cassiterite (SnO$_2$), -1.5% strain applied along the [100] axis; SevenNet-l3i5 (machine-learned potential); E$_{strain}$: 0.969 meV/atom; uniaxial tensile stress (negative in compression): -1.626 GPa
NaGaSSe, two-dimensional crystal; r2SCAN+D4 (remark: doubtful); vacuum work function: 6.01 eV
Mn2FeNi5 in Pmmm; PET-OMat-S (machine-learned potential); bulk elastic modulus: 135 GPa
GaAlP2 in R3m, +3.6% biaxial strain in the (0001) plane, other dimensions held; PBEsol; nearest-neighbor distance averaged over all atoms: 2.391 Å; shortest Ga–neighbor distance in the first coordination shell: 2.390 Å; maximum first-shell bond length around gallium: 2.430 Å
ordered Ge$_{0.25}$Si$_{0.75}$ in P2/m, ε$_{biax}$ = +1.6% in the (001) plane; PBEsol; a-axis lattice constant: 6.492 Å; cell parameter along the b axis: 3.940 Å; length of lattice vector c: 6.641 Å; theoretical density: 3.067 g/cm^3; nearest-neighbor distance averaged over all atoms: 2.370 Å; shortest Ge–neighbor distance in the first coordination shell: 2.408 Å
ordered Cd$_{0.2}$Zn$_{0.8}$S in I-4m2, at the lattice parameters of CdZn$_4$Se$_5$; PBEsol; calculated smallest direct gap: 1.214 eV; vs lab value: Cd0.2Zn0.8S (alloy, F-43m): band gap 3.25 eV (film, 190 nm, optical absorption)
CdSnO3 in Pnma; PBE; atomic volume: 12.7 Å³ per atom
ferberite (FeWO$_4$) in P2/c, +0.8% strain applied along the [001] axis; PBE; D(E) averaged from about 0.4 eV below to about 0.4 eV above E$_F$: 0.459 states/eV per atom; spin polarization around the Fermi energy: -99.84 %; largest atomic spin magnetic moment: 3.574 μ_B; E$_{strain}$: 0.403 meV/atom; uniaxial tensile stress (negative in compression): 1.606 GPa; vs lab value: unstrained FeWO4 (P2/c): ordered moment 4.75 μB (for Fe, 30 K, neutron powder diffraction)
yttrium indium gallium oxide (YInGa$_2$O$_6$) in R3; SevenNet-l3i5 (machine-learned potential); Voigt–Reuss–Hill shear modulus: 60.59 GPa; isotropic Young's modulus in the Voigt–Reuss–Hill (VRH) scheme: 162.0 GPa; single-crystal elastic constant C11: 273.6 GPa; single-crystal elastic constant C12: 144.9 GPa; single-crystal elastic constant C13: 105.6 GPa; single-crystal elastic constant C33: 240.5 GPa
InGaAlP3 in Cm, +1.5% biaxial strain in the (100) plane; r2SCAN; harmonic average of the effective mass of holes over crystal directions: 0.249 mₑ
Zn2Ga3AlO8 in R-3m, +1.5% biaxial strain in the (0001) plane; PBEsol; a-axis lattice constant: 5.966 Å; length of lattice vector c: 14.14 Å; theoretical density: 5.656 g/cm^3; nearest-neighbor distance averaged over all atoms: 1.961 Å; shortest Zn–neighbor distance in the first coordination shell: 1.964 Å; maximum first-shell bond length around zinc: 1.995 Å
cadmium mercury tin selenide (CdHgSnSe$_4$) in I-4; PET-OMat-S (machine-learned potential); E$_{form}$: -0.38 eV/atom
LuSBr in Pmmn; r2SCAN; calculated smallest direct gap: 3.198 eV
GeNiSi in F-43m, at the lattice parameters of PtNiSi; PBEsol; nearest-neighbor distance averaged over all atoms: 2.405 Å; avg. NN distance at the Ge site (4 neighbors): 2.405 Å
molybdenum selenide (MoSe$_2$), two-dimensional crystal, under an in-plane biaxial strain of +0.75%; HSE06@PBE; calculated band gap E$_g$: 1.80 eV
calcium strontium titanium oxide (CaSrTi$_2$O$_6$) in P4mm; PBE+U (remark: doubtful); atomic volume: 12.1 Å³ per atom
diopside (CaMgSi$_2$O$_6$), ε$_{biax}$ = +1% in the (001) plane; LDA; maximum first-shell bond length around calcium: 2.704 Å; strain perpendicular to the (001) plane: -0.438 %
ordered Hf$_{0.75}$Ti$_{0.25}$O$_2$ in Amm2, at the lattice parameters of Hf$_3$ZrO$_8$; PBEsol (remark: doubtful); CBM effective mass: 2.62 mₑ
ordered Ta$_{0.5}$Nb$_{0.5}$Te$_2$ in P-6m2, ε$_{biax}$ = +1% in the (0001) plane; LDA; D(E) averaged from about 0.2 eV below to about 0.2 eV above E$_F$: 0.988 states/eV per atom
ordered AlP$_{0.5}$As$_{0.5}$ in R3m; GFN1-xTB (tight binding); lowest optical phonon frequency at Γ (imaginary shown as negative): 66.73 1/cm
SnGeSi$_2$O$_8$ in C2, ε$_{biax}$ = +1% in the (010) plane; r2SCAN; maximum first-shell bond length around silicon: 1.627 Å; strain perpendicular to the (010) plane: -0.414 %
PO$_2$ in Fm-3m; PBE; atomic volume: 9.1 Å³ per atom
PdNi2 in P63/mmc; PBEsol; net magnetic moment μ: 0.52 μB/atom
Ru3NiGeSi3 in Pm; PET-OMat-S (machine-learned potential); bulk elastic modulus: 192 GPa